First-principles data

Crystal  Space group  Case  Theory  Remark  Atomic volume [Å³/atom]  observed
CoFe  C2/m, monoclinic  +3% biaxial strain in the (001) plane  EAM (force field)  doubtful: this method may have relaxed the cell to another structure than the given one  11.2  unstrained CoFe (Pm-3m): volume = 11.66 Å³/atom (diffraction)
Ca₂Pt₂Li  Immm, orthorhombic  -  r2SCAN meta-GGA  -  20.7  -
KAt  Fm-3m, cubic  -  DFT (PBEsol)  -  46.5  -
Cd3CaO4  Cmmm  +1% biaxial strain in the (001) plane  HSE06 hybrid DFT  -  13.5  -
VFeIrNi  Pmmm, orthorhombic  -0.5% biaxial strain in the (001) plane  MACE-MPA-0 (machine-learned potential)  -  12.4  -
A15 Cr₃Rh  -  +0.5% biaxial strain in the (001) plane  HSE06 hybrid DFT  -  12.0  -
Nb2Pb  I4/mmm  -  PET-MAD-S 1.6 (machine-learned potential)  -  20.0  -
ordered Ba₀.₅Ca₀.₅TiO₃  Pmm2, orthorhombic  -  rigid-ion Morse (force field)  doubtful  12.1  -